We ran r²SCAN+rVV10 on Hg7Cd8RuSe8S8 (space group P1) and found that its net magnetization is 0.00 μB/atom.
We ran PBEsol on orthorhombic PdGe and found that its net magnetization is 0.00 μB/atom.
When Cu8Ga7TaO16 (space group P1, triclinic) is calculated with r2SCAN, the net magnetization is 0.00 μB/atom.
When HoCrB4 (space group Pbam, orthorhombic) is calculated with HSE06 (remark: 4f moments left out), the net magnetization is 0.00 μB/atom.
In experiments on PrOs2 (P63/mmc), the saturation moment per atom is 0.333 μB (0 K). When MgZn2-type PrOs2 is calculated with r2SCAN (remark: 4f moments left out), the net magnetization is 0.00 μB/atom.
We ran r2SCAN on Sr3Ni4Ge4 (space group Immm, orthorhombic) and found that its net magnetization is 0.00 μB/atom.
When Lu6Se2S3 (space group C2/m, monoclinic) is calculated with r2SCAN, the net magnetization is 0.00 μB/atom.
When Pd12PtCu6 (space group R-3, rhombohedral) is calculated with r2SCAN, the net magnetization is 0.00 μB/atom.
When LiPuBi (space group P6_3/mmc, hexagonal) is calculated with r2SCAN, the net magnetization is 2.00 μB/atom.
We ran r²SCAN+rVV10 on Nb3Rh7 (space group C2/m, monoclinic) and found that its net magnetization is 0.00 μB/atom.
When Ag2HgSiSe4 (space group I-42m, tetragonal) is calculated with HSE06+D3, the net magnetization is 0.00 μB/atom.
When MgCd2Te3 (space group Cc, monoclinic) is calculated with HSE06, the net magnetization is 0.00 μB/atom.
When YPd2Cu2Ag (space group Imm2, orthorhombic) is calculated with r2SCAN, the net magnetization is 0.00 μB/atom.
We ran HSEsol on Ag8In8Te15Br (space group C2) and found that its net magnetization is 0.00 μB/atom.
We ran HSE06 on CrZr8Ge7O32 (space group I-4) (remark: the magnetic order is undecided) and found that its net magnetization is 0.04 μB/atom.
We ran r²SCAN+rVV10 on CaCo2AsN (space group Cmcm) and found that its net magnetization is 0.00 μB/atom.
We ran r²SCAN+rVV10 on CaMgSb (space group P4/nmm, tetragonal) (remark: the magnetic order is undecided) and found that its net magnetization is 0.30 μB/atom.
We ran r2SCAN on Mg6Cu2In (space group P-62m, hexagonal) and found that its net magnetization is 0.00 μB/atom.
In the lab, GdF3 (Pnma) shows a saturation moment per atom of 1.75 μB (powder, 2 K, VSM magnetometry). When GdF3 (space group Fm-3m, cubic) is calculated with r2SCAN (remark: the magnetic order is undecided), the net magnetization is 1.75 μB/atom.
When TiV2Ga (space group Cmcm) is calculated with PBEsol, the net magnetization is 0.00 μB/atom.
We ran r2SCAN on Er2Mo2C3 (space group C2/m, monoclinic) (remark: 4f moments left out) and found that its net magnetization is 0.00 μB/atom.
When RbCd(NO2)3 (space group R3) is calculated with r²SCAN+rVV10, the net magnetization is 0.00 μB/atom.
We ran r2SCAN on Cs2Li2TiO4 (space group P-1, triclinic) and found that its net magnetization is 0.00 μB/atom.
When PdGeSb (space group P2_1/c, monoclinic) is calculated with r2SCAN, the net magnetization is 0.00 μB/atom.
When Bi2O2Te (space group I4/mmm) is calculated with r²SCAN+rVV10, the net magnetization is 0.00 μB/atom.
When Na2ZrNbSi2O8(PO4) (space group Cc, monoclinic) is calculated with r2SCAN, the net magnetization is 0.00 μB/atom.
We ran r2SCAN on Sc6MgRu5 (space group Immm) and found that its net magnetization is 0.00 μB/atom.
When Sc2CrF9 (space group P-3m1, trigonal) is calculated with r2SCAN, the net magnetization is 0.00 μB/atom.
When Hf3Te2 (space group I4/mmm, tetragonal) is calculated with r²SCAN+D4, the net magnetization is 0.00 μB/atom.
We ran vdW-DF3-opt2 on HgGa2Se2 (space group R-3m) and found that its net magnetization is 0.00 μB/atom.
We ran r²SCAN+rVV10 on La2SbTe3 (space group P-4m2, tetragonal) and found that its net magnetization is 0.00 μB/atom.
We ran r²SCAN+U on La15YCu16O48 (space group Cm, monoclinic) and found that its net magnetization is 0.00 μB/atom.